Simulation summary

MnCrTe<sub>2</sub> (Pmma) (starting from the Pmma phase) was studied in HSEsol, where its magnetic moment equals 2.13 μB per atom.
A two-dimensional (2D) nanosheet of W<sub>3</sub>S<sub>4</sub>Se<sub>2</sub> (uniaxially strained by -1.5% along a shortest lattice vector) was studied in PBEsol (remark: doubtful), where its electron affinity equals 3.41 eV.
Within MACE-MPA-0 (machine-learned potential), MgZnO2 (R-3m) (+2.4% biaxial strain in the (0001) plane, other dimensions held) is found to have an energy relative to the unstrained cell of 13.17 meV/atom and a mean in-plane stress, positive in tension of 8.398 GPa.
Within HSE06@PBE, GaAlN2 (P3m1) (+1% uniaxial strain along [0001]) is found to have a calculated band gap of 4.00 eV.
Within GW (G0W0@PBE), AlAs (+2.25% (001) biaxial strain, out-of-plane dimension fixed) is found to have a calculated smallest direct gap of 2.245 eV. Measurements on unstrained AlAs (zincblende, F-43m) find a smallest direct gap of 3.03 eV (300 K, excitonic gap, photoluminescence).
HfSi<sub>3</sub>C<sub>2</sub>Ge<sub>2</sub> (P3m1) (lattice parameters set to PbSi<sub>3</sub>C<sub>2</sub>Ge<sub>2</sub> values) was studied in PBEsol, where its density of states within about 0.2 eV of the Fermi level equals 0.351 states/eV per atom.
ZnHgS<sub>2</sub> (P3m1) (ε<sub>biax</sub> = +0.8% in the (0001) plane) was studied in PBE0@PBE, where its calculated band gap equals 1.97 eV.
Within PBE0@PBE, TaYO<sub>4</sub> (P-4m2) is found to have a calculated band gap of 5.05 eV. In experiments on TaYO4 (phase not stated), the optical gap is 5.0 eV (luminescence excitation spectrum).
InSc<sub>2</sub>N<sub>3</sub> (P4/mmm) was studied in PET-MAD-S 1.6 (machine-learned potential), where its elastic constant C44 equals 142.6 GPa, its Poisson's ratio (Hill average) equals 0.216, its longitudinal speed of sound in a polycrystal equals 7.989 km/s, its transverse speed of sound in a polycrystal equals 4.810 km/s and its elastic Debye temperature equals 696.5 K.
Cu<sub>2</sub>O (Pn-3m) (ε<sub>biax</sub> = -1.2% in the (001) plane) was studied in PBEsol+D3(BJ), where its volume equals 12.3 Å³ per atom. Measurements on unstrained Cu2O (Pn-3m) find a volume of 12.97 Å³/atom (diffraction).
AlCsH<sub>4</sub> (Cmc2<sub>1</sub>) was studied in PET-MAD-S 1.6 (machine-learned potential), where its energy relative to the I-4m2 structure equals 28.50 meV/atom.
VOCl (Pmmn) was studied in LDA (VWN), where its calculated band gap equals 0.00 eV. As measured, it has a band gap of 2.0 eV (bulk).
Within PBE, cubic RuSrO<sub>3</sub> is found to have a volume of 12.5 Å³ per atom. As measured, RuSrO3 (Pnma) has a volume of 12.08 Å³/atom (diffraction).
Within AM05, TaLiO<sub>3</sub> (P4/mbm) is found to have a volume of 11.3 Å³ per atom. When TaLiO3 (R3c) is measured, the volume is 10.56 Å³/atom (diffraction).
TaNb2C3 (Immm) was studied in PW91, where its density of states within about 0.2 eV of the Fermi level equals 0.338 states/eV per atom.
Cd<sub>2</sub>HgS<sub>3</sub> (P6<sub>3</sub>mc) (lattice parameters set to HgMg<sub>2</sub>S<sub>3</sub> values) was studied in RPBE, where its calculated smallest direct gap equals 0.828 eV.
CuSrSb (P6<sub>3</sub>/mmc) (under uniaxial strain of +1% in the [0001] direction) was studied in r2SCAN, where its volume equals 26.3 Å³ per atom.
Within PBEsol, a two-dimensional (2D) nanosheet of SnTe<sub>5</sub> is found to have a lattice constant a of 3.876 Å, a lattice constant b of 12.65 Å, a mean distance to the nearest neighbour of 2.926 Å and a height between the outermost atoms of 7.290 Å.
Within PBEsol, RbBSe<sub>3</sub> (P2<sub>1</sub>/c) (ε<sub>biax</sub> = +1.6% in the (100) plane) is found to have an electron effective mass of 0.90 electron masses.
Within PBE+rVV10L, Ir<sub>8</sub>HfSc<sub>3</sub> (R3m) (remark: doubtful: it includes the strain energy of another functional's geometry) is found to have a formation energy of -0.71 eV per atom.
stannite SnMnCu<sub>2</sub>S<sub>4</sub> (I-42m) (under uniaxial strain of -0.75% in the [100] direction) was studied in PBE (remark: doubtful), where its uniaxial stress, positive in tension equals -0.124 GPa.
Within r2SCAN, Se (P3121) (remark: doubtful: it relaxed to a cell whose proportions differ from the given one's by over 8%) is found to have a lowest optical phonon at the zone centre (negative if imaginary) of 93.15 cm⁻¹.
Within PBE, a sheet of Sc2Sb2S3Te3 is found to have a calculated smallest direct gap of 1.180 eV.
Within PBE+U, NbCo<sub>2</sub>Fe<sub>3</sub>O<sub>8</sub> (C2) is found to have a largest spin moment on one atom of 4.260 μB.